Simulation summary

[PBEsol] tetragonal Na3AsSe4 (P-42_1c), (001)-plane biaxial strain: +1.5%: electron band mass = 0.45 m_0
[PET-OMat-S (machine-learned potential)] Ni2AgAl2 (R-3m): minimum optical phonon frequency ω_min at the Γ point (imaginary modes negative) = 57.77 cm^-1
[CHGNet 0.3.0 (machine-learned potential)] cubic BAs (F-43m), +3.38% shear strain between [110] and [001]: total energy per atom referenced to zero strain = 1.969 meV atom⁻¹, shear stress = 1.322 GPa
[EAM (force field)] rhombohedral intermetallic MoCu5 (R-3c), (0001)-plane biaxial strain: +1.5%: total energy per atom referenced to zero strain = 2.570 meV atom⁻¹, ⟨σ_∥⟩ (tension positive) = 2.071 GPa
[RPBE] tetragonal AgIn3As2Se2 (P-4m2): calculated E_g = 0.00 eV
[r2SCAN] Ag2Cu2PF (P4mm), at 15 GPa: mean atomic volume = 13.0 Å^3/atom
[r2SCAN] tetragonal lanthanum ruthenium silicide LaRu2Si2 (I4/mmm): density of states within about 0.2 eV of the Fermi energy = 0.396 states/eV per atom
[PBEsol] W2MoS4Se2, atomically thin sheet, isotropic in-plane strain of +4% (remark: doubtful): ionization energy = 5.67 eV
[LDA] monoclinic InGaScAlO6 (Cm), -1.5% [010] uniaxial strain (remark: doubtful: it includes the strain energy of another functional's geometry): total energy per atom referenced to zero strain = 0.040 meV atom⁻¹
[WC] trigonal intermetallic MnCoNi (P3m1), (0001) plane strained biaxially by +3%, remaining dimensions unchanged (remark: doubtful): net magnetic moment μ = 0.41 Bohr magnetons per atom
[r2SCAN] TiSn2S3Se3, atomically thin sheet, uniaxial strain of -0.5% parallel to the shortest primitive vector: nearest-neighbor distance averaged over all atoms = 2.528 Å, height difference Δz between the highest and lowest atoms = 2.953 Å, minimum first-shell distance around S = 2.392 Å, longest S bond length in the first coordination shell = 2.627 Å, lateral strain ε_lat (in-plane) = 0.160 %
[PBE] orthorhombic niobium ruthenium oxide NbRu3O8 (Cmmm), at 4 GPa: longest Ru bond length in the first coordination shell = 2.021 Å, relative volume variation = -1.579 %
[GFN1-xTB (tight binding)] C2GeSi (C2/m), at 3 GPa: mean atomic volume = 11.5 Å^3/atom
[SevenNet-0+D3(BJ) (machine-learned potential)] tetragonal AsF5 (I4/m), (001) plane strained biaxially by +1.6%, remaining dimensions unchanged: total energy per atom referenced to zero strain = 0.409 meV atom⁻¹, ⟨σ_∥⟩ (tension positive) = 0.243 GPa
[PW91] tetragonal magnesium cadmium zinc oxide Mg2CdZnO4 (P4/mmm), (100) plane strained biaxially by -1.5%, remaining dimensions unchanged: total energy per atom referenced to zero strain = 5.078 meV atom⁻¹, ⟨σ_∥⟩ (tension positive) = -5.219 GPa
[HSE06@PBE] GaAlN2 (P3m1), -1% biaxial strain in the (0001) plane: calculated E_g = 4.26 eV
[rigid-ion Morse (force field)] hexagonal GeO2 (P6_3/mmc): mean atomic volume = 20.8 Å^3/atom [experiment: GeO2 (P42/mnm): volume = 9.21 Å³/atom (diffraction)]
[PBEsol+U] BaSrTi2O6 (Fm-3m): calculated lowest direct band-gap energy E_dir = 2.185 eV [experiment: BaSrTi2O6 (alloy, Pm-3m): smallest direct gap = 3.96 eV (film, optical transmittance)]
[PET-OMat-S (machine-learned potential)] cubic perovskite BaZrO3, optimized at 8 GPa from an initial P4mm cell: mean atomic volume = 14.5 Å^3/atom [experiment: BaZrO3 (Pm-3m) at ambient pressure: volume = 14.73 Å³/atom (diffraction)]
[PBE] orthorhombic In2GaSbAs2 (Imm2): density ρ = 5.324 g cm⁻³, nearest-neighbor distance averaged over all atoms = 2.592 Å, lattice parameter a = 4.383 Å, lattice constant b = 13.08 Å, lattice parameter c = 6.214 Å, average distance from the Sb site to its 4 nearest neighbors = 2.772 Å
[LDA] rhombohedral BaCo2AsPO8 (R3), (0001) plane strained biaxially by -3%, remaining dimensions unchanged: net magnetic moment μ = 0.46 Bohr magnetons per atom
[rigid-ion Morse (force field)] rhombohedral BaTiO3, (0001)-plane biaxial strain: +1.5% (remark: doubtful): total energy per atom referenced to zero strain = 6.524 meV atom⁻¹, ⟨σ_∥⟩ (tension positive) = 5.295 GPa
[PBE] monteponite (CdO), +1.6% [110] uniaxial strain: minimum optical phonon frequency ω_min at the Γ point (imaginary modes negative) = 215.2 cm^-1
[PBE] tetragonal cesium barium lead chloride Cs2BaPbCl6 (P4/mmm): mean atomic volume = 41.0 Å^3/atom